Calculated properties

AlB2-type TiB<sub>2</sub> (space group #191), at 7.5 GPa / MS2 / mean atomic volume 8.3 Å³/atom; vs lab value: TiB2 (P6/mmm) at ambient pressure: volume = 8.55 Å³/atom (diffraction)
Pd<sub>3</sub>Ir (space group #221) / PET-OMAD-S (machine-learned potential) / mean atomic volume 14.3 Å³/atom
MgGeN2 (space group R3m), -1.5% biaxial strain in the (0001) plane / optB88-vdW / mean atomic volume 12.2 Å³/atom
GaSrGeH (space group #156) / GGA-PBEsol / mean atomic volume 18.6 Å³/atom
ordered In<sub>0.5</sub>Ga<sub>0.5</sub>N (space group #166), -2% biaxial strain in the (0001) plane / GGA-PBEsol / mean atomic volume 10.7 Å³/atom
calcite-type GaBO<sub>3</sub> / PET-MAD-S 1.6 (machine-learned potential) / mean atomic volume 8.6 Å³/atom; vs lab value: volume = 8.53 Å³/atom (100 K, diffraction)
CuAu-ordered In<sub>0.5</sub>Ga<sub>0.5</sub>P, -1.5% biaxial strain in the (001) plane / GGA-PBEsol / mean atomic volume 22.2 Å³/atom
K (space group Fm-3m) / GGA-PBEsol / mean atomic volume 71.1 Å³/atom; vs lab value: K (Im-3m): volume = 75.62 Å³/atom (diffraction)
antifluorite Ir<sub>2</sub>P / r²SCAN / mean atomic volume 14.2 Å³/atom; vs lab value: volume = 14.19 Å³/atom (diffraction)
ordered Ga<sub>0.5</sub>Al<sub>0.5</sub>P (space group #156), +1% biaxial strain in the (0001) plane / PET-OMat-S+D3(BJ) (machine-learned potential) / mean atomic volume 20.6 Å³/atom
cubic BAs (space group F-43m), -2.25% uniaxial strain along [110] / PET-MAD-S 1.6 (machine-learned potential) / mean atomic volume 13.5 Å³/atom; vs lab value: unstrained BAs (F-43m): volume = 13.63 Å³/atom (diffraction)
rock-salt CaTe (space group Fm-3m) / rev-vdW-DF2 / mean atomic volume 31.8 Å³/atom; vs lab value: volume = 31.93 Å³/atom (diffraction)
zinc-blende CdSe (space group #216) / PBE+D3 / mean atomic volume 28.6 Å³/atom; vs lab value: CdSe (P63mc): volume = 28.05 Å³/atom (diffraction)
β-MoB<sub>2</sub> (space group #166), +1.5% biaxial strain in the (0001) plane / GGA-PBEsol / mean atomic volume 9.2 Å³/atom; vs lab value: unstrained MoB2 (P6/mmm): volume = 8.36 Å³/atom (diffraction)
δ-HAlO<sub>2</sub> (space group #31), +1.5% biaxial strain in the (001) plane / r2SCAN+rVV10 / mean atomic volume 7.1 Å³/atom; vs lab value: unstrained HAlO2 (Pmn21): volume = 7.05 Å³/atom (diffraction)
Ti (space group #191) / GGA-PBEsol / mean atomic volume 16.5 Å³/atom; vs lab value: Ti (P63/mmc): volume = 17.64 Å³/atom (diffraction)